Calculated properties

We ran PBEsol, Reuss's bound at 300 K on CaBe2Ge2-type NdNi2As2 and found that its PBEsol-calculated K_Reuss at 300 K is 128.6 GPa.

We ran HSE06 on TlSe-type TlInS2 [#140] and found that its calculated VBM–CBM gap is 1.40 eV. In the lab, TlInS2 (C2/c) shows a band gap of 2.2 eV (indirect).

We ran r²SCAN on BaSi8 [R-3m] and found that its formation energy per atom is -0.07 eV atom⁻¹.

We ran a calculation of effective masses (r2SCAN on HSE06+D3's structure, without spin-orbit coupling) on Ga3SbSe2Br2 [Imm2] and found that its average effective mass of holes is 0.32 m_0, its DOS effective mass of electrons mde is 0.33 m_0, its m*e along the lightest axis is 0.18 m_0, its m*e along the heaviest axis is 0.62 m_0, its splitting between the lowest and next conduction bands at the conduction band minimum is 0.93 eV and its DOS effective mass md* for holes is 1.19 m_0.

When tetragonal HfZrO4 [#115] is calculated with PBEsol, the total (electronic + ionic) dielectric constant is 62.6. Experiment gives Hf0.5Zr0.5O2 (orthorhombic Pca2_1 (ferroelectric), Pca21) a static permittivity of 32 (film, 10 nm, 300 K, capacitance-electric field measurement).

When rhombohedral Li3MgPt2Ge2 [#160] is calculated with r2SCAN, for the best-conducting or the mean polarisation, the lowest plasmon energy for the most conductive or the average polarisation is 2.57 eV.

We ran r2SCAN with independent particles and HSE06's gap, at long wavelengths on orthorhombic ScSCl [#59] and found that its Δn(ω→0) in the IPA is 0.232 and its n(0) (IPA) is 2.19.

We ran r2SCAN+rVV10 on Cs3SbSe4 [R3c] and found that its volume per atom is 39.7 Å³/atom.

When Li2AgCuTe2 [Pmc21] is calculated with r2SCAN+rVV10, the mass density is 5.97 g/cm3, the signed distance to the hull of all other phases (positive above) is 41 meV/atom and the cohesion energy is 3.17 eV atom⁻¹.

When monoclinic Rb5TaCu2P4 [#14] is calculated with r²SCAN, the volume per atom is 30.8 Å³/atom.

When monoclinic Ta2O5 [#15] is calculated with r²SCAN, the electronic part of the relative permittivity (εel) is 4.83, the min. optical phonon freq. is 27 1/cm, the refractive index for light polarised along the slowest principal axis is 2.24 and the largest principal Born effective charge of Ta is 9.57 e. When Ta2O5 (phase not stated) is measured, the electronic permittivity is 4.8.

We ran r²SCAN on rhombohedral Ag2IrCl6 [#148] and found that its optical transmission window width above the lowest-energy plasmon is 0.00 eV, its spectral width of the hyperbolic region is 0.00 eV, its C*ab is 7, its CIE 1976 lightness (L*) is 43, its a* is -2 and its colour coordinate b* is -7.